Calculated properties

When CrCoCuGa (P4mm) (at 12 GPa) is calculated with CHGNet 0.3.0 (machine-learned potential) (remark: doubtful: it relaxed to a cell whose proportions differ from the given one's by over 8%), the mean atomic volume is 11.5 Å3/atom.
We ran MACE-MPA-0+D3(BJ) (machine-learned potential) on Sc₃GaAlN₅ (I4mm) (-0.75% biaxial strain in the (001) plane) and found that its mean atomic volume is 10.4 Å3/atom.
When NbWS₃Se (P3m1) (-2.4% biaxial strain in the (0001) plane) is calculated with GFN1-xTB (tight binding), the mean atomic volume is 16.3 Å3/atom.
When rhombohedral LiNbO₃ (R3c) (+0.8% uniaxial strain along [0001]) is calculated with PET-OMat-S+D3(BJ) (machine-learned potential), the mean atomic volume is 10.8 Å3/atom. Experimentally, unstrained LiNbO3 (R3c) has a volume of 10.62 Å³/atom (300 K, diffraction).
When InGa₃Sb₂As₂ (Amm2) is calculated with DFT (LDA), the mean atomic volume is 26.3 Å3/atom.
When Sn₃Ge₃N₈ (R3) is calculated with PET-OMat-S+D3(BJ) (machine-learned potential), the mean atomic volume is 13.2 Å3/atom.
We ran DFT-PBEsol on fluorite-type SrF₂ and found that its mean atomic volume is 16.0 Å3/atom. As measured, it has a volume of 15.54 Å³/atom (diffraction).
When CoNi₃O₄ (P2/m) (+1.5% uniaxial strain along [100]) is calculated with PET-OMat-S (machine-learned potential), the mean atomic volume is 9.6 Å3/atom.
When InAl₂BP₄ (P3m1) (+1.5% uniaxial strain along [0001]) is calculated with optB88-vdW, the mean atomic volume is 20.2 Å3/atom.
When SiC (P6̄m2) is calculated with PET-OMAD-S (machine-learned potential), the mean atomic volume is 8.9 Å3/atom. Experiment gives SiC (R3m) a volume of 10.33 Å³/atom (diffraction).
When MgBi2O6 (P42/mnm) is calculated with DFT-PBE, the mean atomic volume is 13.7 Å3/atom.
When HfTiMo₂ (P2/m) (at 6 GPa) is calculated with CHGNet 0.3.0 (machine-learned potential), the mean atomic volume is 16.8 Å3/atom.